Ag<sub>4</sub>CaSr<sub>5</sub>Zn<sub>2</sub> [C2/m] by PET-OMAD-S (machine-learned potential) => cell volume per atom 28 Å³/atom
PdSbSr [Cmcm] by vdW-DF2 => cell volume per atom 30 Å³/atom
beta-V2O5 [P21/m], +1.2% biaxial strain in the (001) plane by r2SCAN+D3(BJ) => cell volume per atom 11 Å³/atom; vs experimental value: unstrained V2O5 (Pmmn): volume 12.91 Å³/atom (diffraction)
NiSi<sub>4</sub>Ta [R-3m] by PET-OMAD-S (machine-learned potential) => cell volume per atom 15 Å³/atom
BaCa<sub>2</sub>SrZn [P4/mmm] by r2SCAN+SOC => cell volume per atom 45 Å³/atom
In<sub>4</sub>NP<sub>3</sub> [Cm] by PET-OMat-S (machine-learned potential) => cell volume per atom 24 Å³/atom
AgAu<sub>2</sub>InPd [P3m1] by HSE06 => cell volume per atom 20 Å³/atom
AsO<sub>4</sub>Ru [I4<sub>1</sub>md] by PBEsol => cell volume per atom 10 Å³/atom
Mo<sub>7</sub>Ta [P4/mmm] by HISS+SOC => cell volume per atom 16 Å³/atom
CdMgS2 [Pmn21], -2.4% uniaxial strain along [001] by r2SCAN+D3(BJ)-ATM => cell volume per atom 24 Å³/atom
LuAlCl6 [C2] by rVV10 => cell volume per atom 25 Å³/atom
BaINSr [P-3m1] by vdW-DF-cx => cell volume per atom 28 Å³/atom